DFT results

Q: What does DFT-r2SCAN give for hexagonal ordered MoAs$_{0.5}$P$_{0.5}$ (P$\bar{6}$m2, No. 187)?
A: The orientationally averaged ρλ figure of merit is 11.60 10⁻¹⁶ Ω m², the (ρλ)_ab is 13.28 10⁻¹⁶ Ω m², the ρ × λ parallel to the c axis is 9.248 10⁻¹⁶ Ω m², the Poisson's ratio (Hill) is 0.245, the v$_L$ (polycrystal) is 6.892 km/s and the speed of sound (shear waves, polycrystal) is 4.003 km/s.

Task: estimate the DFT-PBEsol result for WMoCSi (P3m1).
Answer: orientationally averaged ρλ figure of merit 15.46 10⁻¹⁶ Ω m², (ρλ)_ab 19.09 10⁻¹⁶ Ω m², ρ × λ parallel to the c axis 11.20 10⁻¹⁶ Ω m², Poisson's ratio (Hill) 0.249, v$_L$ (polycrystal) 6.939 km/s and speed of sound (shear waves, polycrystal) 4.009 km/s

Q: What does DFT-PBEsol give for trigonal HfMoSi (P3m1, No. 156)?
A: The orientationally averaged ρλ figure of merit is 13.47 10⁻¹⁶ Ω m², the (ρλ)_ab is 10.92 10⁻¹⁶ Ω m², the ρ × λ parallel to the c axis is 25.25 10⁻¹⁶ Ω m², the Poisson's ratio (Hill) is 0.368, the v$_L$ (polycrystal) is 4.727 km/s and the speed of sound (shear waves, polycrystal) is 2.162 km/s.

Task: estimate the DFT-r2SCAN result for tetragonal HfTaC$_2$ (P4/mmm, No. 123).
Answer: orientationally averaged ρλ figure of merit 9.896 10⁻¹⁶ Ω m², (ρλ)_ab 10.33 10⁻¹⁶ Ω m², ρ × λ parallel to the c axis 9.131 10⁻¹⁶ Ω m², Poisson's ratio (Hill) 0.196, v$_L$ (polycrystal) 6.568 km/s and speed of sound (shear waves, polycrystal) 4.037 km/s

Task: estimate the DFT-PBEsol result for trigonal HfZrCN (P3m1, No. 156).
Answer: orientationally averaged ρλ figure of merit 13.85 10⁻¹⁶ Ω m², (ρλ)_ab 21.42 10⁻¹⁶ Ω m², ρ × λ parallel to the c axis 8.118 10⁻¹⁶ Ω m², Poisson's ratio (Hill) 0.240, v$_L$ (polycrystal) 6.719 km/s and speed of sound (shear waves, polycrystal) 3.932 km/s

Q: What does DFT-PBEsol give for tetragonal TiHfCAs (P4/mmm, No. 123)?
A: The orientationally averaged ρλ figure of merit is 12.14 10⁻¹⁶ Ω m², the (ρλ)_ab is 13.60 10⁻¹⁶ Ω m², the ρ × λ parallel to the c axis is 10.00 10⁻¹⁶ Ω m², the Poisson's ratio (Hill) is 0.238, the v$_L$ (polycrystal) is 5.926 km/s and the speed of sound (shear waves, polycrystal) is 3.475 km/s.

Q: What does DFT-r2SCAN give for tetragonal TiMo$_2$ (I4/mmm, No. 139)?
A: The orientationally averaged ρλ figure of merit is 7.777 10⁻¹⁶ Ω m², the (ρλ)_ab is 6.286 10⁻¹⁶ Ω m², the ρ × λ parallel to the c axis is 14.80 10⁻¹⁶ Ω m², the Poisson's ratio (Hill) is 0.307, the v$_L$ (polycrystal) is 6.171 km/s and the speed of sound (shear waves, polycrystal) is 3.259 km/s.

Q: What does DFT-r2SCAN give for Ru2RhPt (I4/mmm)?
A: The orientationally averaged ρλ figure of merit is 3.892 10⁻¹⁶ Ω m², the (ρλ)_ab is 3.973 10⁻¹⁶ Ω m², the ρ × λ parallel to the c axis is 3.740 10⁻¹⁶ Ω m², the Poisson's ratio (Hill) is 0.252, the v$_L$ (polycrystal) is 6.099 km/s and the speed of sound (shear waves, polycrystal) is 3.510 km/s.

Task: estimate the DFT-PBEsol result for trigonal TiHfCP (P3m1, No. 156).
Answer: orientationally averaged ρλ figure of merit 12.65 10⁻¹⁶ Ω m², (ρλ)_ab 11.38 10⁻¹⁶ Ω m², ρ × λ parallel to the c axis 16.30 10⁻¹⁶ Ω m², Poisson's ratio (Hill) 0.346, v$_L$ (polycrystal) 5.697 km/s and speed of sound (shear waves, polycrystal) 2.762 km/s

Task: estimate the DFT-PBEsol result for tetragonal W$_2$RuCu (I4/mmm, No. 139).
Answer: orientationally averaged ρλ figure of merit 9.546 10⁻¹⁶ Ω m², (ρλ)_ab 8.390 10⁻¹⁶ Ω m², ρ × λ parallel to the c axis 13.18 10⁻¹⁶ Ω m² and Poisson's ratio (Hill) 0.346

Q: What does DFT-r2SCAN give for tetragonal IrRhAl$_2$ (P4/mmm, No. 123) (1:1 superlattice)?
A: The orientationally averaged ρλ figure of merit is 20.11 10⁻¹⁶ Ω m², the (ρλ)_ab is 20.12 10⁻¹⁶ Ω m², the ρ × λ parallel to the c axis is 20.10 10⁻¹⁶ Ω m², the Poisson's ratio (Hill) is 0.291, the v$_L$ (polycrystal) is 5.931 km/s and the speed of sound (shear waves, polycrystal) is 3.221 km/s.

Task: estimate the DFT-PBEsol result for AgCu2Al (P-3m1).
Answer: orientationally averaged ρλ figure of merit 9.251 10⁻¹⁶ Ω m², (ρλ)_ab 8.468 10⁻¹⁶ Ω m², ρ × λ parallel to the c axis 11.35 10⁻¹⁶ Ω m², Poisson's ratio (Hill) 0.346, v$_L$ (polycrystal) 4.896 km/s and speed of sound (shear waves, polycrystal) 2.374 km/s

Task: estimate the DFT-PBEsol result for tetragonal IrCu (P4/mmm, No. 123).
Answer: orientationally averaged ρλ figure of merit 4.386 10⁻¹⁶ Ω m², (ρλ)_ab 4.049 10⁻¹⁶ Ω m², ρ × λ parallel to the c axis 5.262 10⁻¹⁶ Ω m², Poisson's ratio (Hill) 0.354, v$_L$ (polycrystal) 4.765 km/s and speed of sound (shear waves, polycrystal) 2.265 km/s

Q: What does DFT-PBEsol give for hexagonal ZrTaN$_2$ (P$\bar{6}$m2, No. 187)?
A: The orientationally averaged ρλ figure of merit is 12.50 10⁻¹⁶ Ω m², the (ρλ)_ab is 18.65 10⁻¹⁶ Ω m², the ρ × λ parallel to the c axis is 7.534 10⁻¹⁶ Ω m², the Poisson's ratio (Hill) is 0.263, the v$_L$ (polycrystal) is 6.923 km/s and the speed of sound (shear waves, polycrystal) is 3.927 km/s.

Q: What does DFT-PBEsol give for trigonal NbTiCN (P3m1, No. 156)?
A: The orientationally averaged ρλ figure of merit is 10.22 10⁻¹⁶ Ω m², the (ρλ)_ab is 9.332 10⁻¹⁶ Ω m², the ρ × λ parallel to the c axis is 12.61 10⁻¹⁶ Ω m², the Poisson's ratio (Hill) is 0.314, the v$_L$ (polycrystal) is 8.119 km/s and the speed of sound (shear waves, polycrystal) is 4.226 km/s.
As measured, NbTiCN (alloy, Fm-3m) has a Poisson's ratio of 0.22 (sound velocity).

Q: What does DFT-PBEsol give for NiRhAl (P3m1)?
A: The orientationally averaged ρλ figure of merit is 9.120 10⁻¹⁶ Ω m², the (ρλ)_ab is 7.272 10⁻¹⁶ Ω m², the ρ × λ parallel to the c axis is 18.55 10⁻¹⁶ Ω m², the Poisson's ratio (Hill) is 0.302, the v$_L$ (polycrystal) is 6.216 km/s and the speed of sound (shear waves, polycrystal) is 3.312 km/s.

Q: What does DFT-r2SCAN give for ZrMoN2 (P-6m2)?
A: The orientationally averaged ρλ figure of merit is 19.61 10⁻¹⁶ Ω m², the (ρλ)_ab is 16.77 10⁻¹⁶ Ω m², the ρ × λ parallel to the c axis is 29.64 10⁻¹⁶ Ω m², the Poisson's ratio (Hill) is 0.290, the v$_L$ (polycrystal) is 7.711 km/s and the speed of sound (shear waves, polycrystal) is 4.197 km/s.

Task: estimate the DFT-PBEsol result for HfWC (P3m1).
Answer: orientationally averaged ρλ figure of merit 49.99 10⁻¹⁶ Ω m², (ρλ)_ab 52.70 10⁻¹⁶ Ω m², ρ × λ parallel to the c axis 45.32 10⁻¹⁶ Ω m², Poisson's ratio (Hill) 0.300, v$_L$ (polycrystal) 5.164 km/s and speed of sound (shear waves, polycrystal) 2.761 km/s

Q: What does DFT-PBEsol give for tetragonal IrCu$_2$ (I4/mmm, No. 139)?
A: The orientationally averaged ρλ figure of merit is 6.940 10⁻¹⁶ Ω m², the (ρλ)_ab is 5.319 10⁻¹⁶ Ω m², the ρ × λ parallel to the c axis is 17.77 10⁻¹⁶ Ω m², the Poisson's ratio (Hill) is 0.342, the v$_L$ (polycrystal) is 4.810 km/s and the speed of sound (shear waves, polycrystal) is 2.357 km/s.

Task: estimate the DFT-PBEsol result for trigonal AgCuGa (P3m1, No. 156).
Answer: orientationally averaged ρλ figure of merit 7.985 10⁻¹⁶ Ω m², (ρλ)_ab 7.470 10⁻¹⁶ Ω m², ρ × λ parallel to the c axis 9.264 10⁻¹⁶ Ω m², Poisson's ratio (Hill) 0.387, v$_L$ (polycrystal) 4.077 km/s and speed of sound (shear waves, polycrystal) 1.754 km/s

Task: estimate the DFT-PBEsol result for tetragonal NbRuCo$_2$ (P4/mmm, No. 123).
Answer: orientationally averaged ρλ figure of merit 6.357 10⁻¹⁶ Ω m², (ρλ)_ab 6.888 10⁻¹⁶ Ω m², ρ × λ parallel to the c axis 5.508 10⁻¹⁶ Ω m², Poisson's ratio (Hill) 0.285, v$_L$ (polycrystal) 6.625 km/s and speed of sound (shear waves, polycrystal) 3.634 km/s

Task: estimate the DFT-PBEsol result for VC2 (P6/mmm) (on the lattice of VB2).
Answer: orientationally averaged ρλ figure of merit 3.760 10⁻¹⁶ Ω m², (ρλ)_ab 3.675 10⁻¹⁶ Ω m² and ρ × λ parallel to the c axis 3.943 10⁻¹⁶ Ω m²

Q: What does DFT-r2SCAN give for trigonal RuAgCu$_2$ (P3m1, No. 156)?
A: The orientationally averaged ρλ figure of merit is 7.346 10⁻¹⁶ Ω m², the (ρλ)_ab is 5.978 10⁻¹⁶ Ω m², the ρ × λ parallel to the c axis is 13.55 10⁻¹⁶ Ω m², the Poisson's ratio (Hill) is 0.361, the v$_L$ (polycrystal) is 4.880 km/s and the speed of sound (shear waves, polycrystal) is 2.278 km/s.

Q: What does DFT-r2SCAN give for tetragonal TaTiW$_2$ (P4/mmm, No. 123)?
A: The orientationally averaged ρλ figure of merit is 4.802 10⁻¹⁶ Ω m², the (ρλ)_ab is 4.896 10⁻¹⁶ Ω m², the ρ × λ parallel to the c axis is 4.625 10⁻¹⁶ Ω m², the Poisson's ratio (Hill) is 0.371, the v$_L$ (polycrystal) is 4.565 km/s and the speed of sound (shear waves, polycrystal) is 2.070 km/s.